Calculated properties

With HSE06, we obtain for Mg₂Ir₃Sb (101̄0) [P3̄m1] (film thickness 15.3 Å) an average DOS within approximately ±0.2 eV of the Fermi level of 0.291 states/eV per atom.
Calculations on HfTa₅Mo₆ (001) [Immm] (film thickness 6.8 Å) with HSE06 yield an E_vac − E_F of 4.84 eV.
Calculations on Zr₄Ni₇PdSb₄ [Pm] (middle dopant–dopant configuration) with r2SCAN yield an average DOS within approximately ±0.4 eV of the Fermi level of 0.579 states/eV per atom and a pair interaction energy (negative = attractive) of -0.035 eV.
Calculations on Co₆Ga₅Ge [Cmmm] with HSE03 yield an average DOS within approximately ±0.4 eV of the Fermi level of 0.334 states/eV per atom, a spin polarization near the Fermi level of -15.29 % and a maximum atom-resolved spin moment of 0.994 μB.
Calculations on Mn3CoSi [P213] with LDA yield an average DOS within approximately ±0.4 eV of the Fermi level of 1.268 states/eV per atom, a spin polarization near the Fermi level of 11.39 % and a maximum atom-resolved spin moment of 0.962 μB.
Calculations on the point defect Sb_Se (next to 1 Ge, 3 Li and 2 Zr) in Li₂GeZrSe₄ [P2/m] (1 out of 16) with r2SCAN yield a theoretical HOMO-LUMO energy gap ΔE_HL of 0.000 eV.
In the lab, bulk MoTe2 (P63/mmc) shows a smallest direct gap of 1.06 eV (spectroscopic ellipsometry). Calculations on a sheet of MoTe2 [P63mc] (1 layer) with HISS yield a theoretical lowest direct bandgap of 1.547 eV.
With r2SCAN, we obtain for Sc₃Pt₂Ag₃ (101̄0) [P6̄2m] (film thickness 18.8 Å) an average DOS within approximately ±0.2 eV of the Fermi level of 0.652 states/eV per atom.
With HSE06, we obtain for RuRhCoAl₃ (112̄0) [P3m1] (film thickness 6.2 Å) (remark: doubtful: it includes the strain energy of another functional's geometry) a surface energy of 2.53 J m⁻².
With r2SCAN, we obtain for AgCuAu₂Sn₂ (110) [Cmme] (film thickness 8.0 Å) a surface energy of 0.64 J m⁻².
With r2SCAN, we obtain for W substituting for Co in B2 CoFe [Pm-3m] (1 in 16) an energy of substitution of 1.82 eV.
Calculations on In4Ga2Sb5P [C2] with r2SCAN yield a formation energy per atom of 0.00 eV/atom.
With HSE06, we obtain for the point defect Ag_Mg in Mg₂Pt₆B [Fm3̄m] (1 out of 8) an energy of substitution of 2.84 eV.
Calculations on SnBi2As2S7 [Cm] with LC-ωPBE (remark: doubtful: the k-mesh, or the interpolation on it, may be too coarse) yield a theoretical band-gap energy of 3.69 eV.
Calculations on Zr₂FePd (110) [P4/mmm] (film thickness 4.5 Å) with r2SCAN yield an average DOS within approximately ±0.2 eV of the Fermi level of 0.773 states/eV per atom, a spin polarization near the Fermi level of -17.88 % and a maximum atom-resolved spin moment of 2.136 μB.
Calculations on La4YSn3 [I4/mcm] with r2SCAN yield an average DOS within approximately ±0.4 eV of the Fermi level of 1.001 states/eV per atom.
With PET-OMat-S (machine-learned potential), we obtain for a neutral Te vacancy (site 2 of 2) in In4BiTe3 [I4/mmm] (32-atom cell, from the pure elements) an energy of formation of 1.08 eV.
Calculations on RhPt₂Ga₂ (101̄1) [P3̄m1] (film thickness 8.8 Å) with HSE06 (remark: doubtful: it includes the strain energy of another functional's geometry) yield a surface energy of 1.55 J m⁻².
With r2SCAN, we obtain for the point defect Al_Zn⁰ in Ca₄ZnAl [P4/mmm] (cell size N_atoms = 24) an average DOS within approximately ±0.4 eV of the Fermi level of 0.655 states/eV per atom.
Calculations on TiIn₂ (100) [Cmmm] (film thickness 4.2 Å) with PBEsol yield an average DOS within approximately ±0.2 eV of the Fermi level of 1.223 states/eV per atom.
Calculations on the point defect Pt_Ni (next to 7 Ni and 5 Ti) in Ti₂Ni₃ [Cmcm] (16.7% Pt substitution) with OFR2 yield an average DOS within approximately ±0.4 eV of the Fermi level of 0.769 states/eV per atom.
With PBEsol, we obtain for CoNi₃Cu₃ (112̄0) [R3m] (film thickness 3.7 Å) a net magnetic moment μ of 0.57 Bohr magnetons per atom.
With r2SCAN, we obtain for a neutral Bi-on-Pt antisite in Pt2SnBi [P-6m2] (32-atom cell) an average DOS within approximately ±0.4 eV of the Fermi level of 0.411 states/eV per atom.
With PBEsol, we obtain for FePdNi₄ [C2/m] an average DOS within approximately ±0.2 eV of the Fermi level of 0.912 states/eV per atom, a spin polarization near the Fermi level of -65.98 %, a Voigt–Reuss–Hill shear modulus of 98.69 GPa, an isotropic Young's modulus in the Voigt–Reuss–Hill (VRH) scheme of 257.4 GPa, a maximum atom-resolved spin moment of 2.873 μB and a Voigt-Reuss-Hill Poisson ratio ν_VRH of 0.304.
With PET-OMAD-S (machine-learned potential), we obtain for the point defect V_Nb⁰ in NbRu₃Ni₂Al₄ [Amm2] (40-atom cell, chemical potentials of the pure elements) an energy of formation of 1.76 eV.
With PET-OMat-S (machine-learned potential), we obtain for Zr₅C₄N [Immm] an average volume per atom of 12.9 A^3/atom.
With r2SCAN+D3(BJ), we obtain for the (0001) surface of alpha-Ga2O3 [R-3c] (9.0 Å film) an ionization potential (IP) of 7.06 eV.
Calculations on the point defect Ni_Co in delafossite PtCoO₂ (1 out of 7) with PBEsol yield an energy of substitution of 0.84 eV.
With PET-OMat-S (machine-learned potential), we obtain for Zr4CN [I41md] an average volume per atom of 16.7 A^3/atom.
Calculations on HfIrNi [P21/m] with PBEsol yield a theoretical band-gap energy of 0.00 eV.
With PET-OMat-S (machine-learned potential), we obtain for ZrCoCu2 [I4/mmm] an average volume per atom of 13.8 A^3/atom.
With r2SCAN+rVV10, we obtain for Fe₁₅Ni [Pm3̄m] an average DOS within approximately ±0.4 eV of the Fermi level of 0.641 states/eV per atom, a spin polarization near the Fermi level of -54.38 % and a maximum atom-resolved spin moment of 2.821 μB.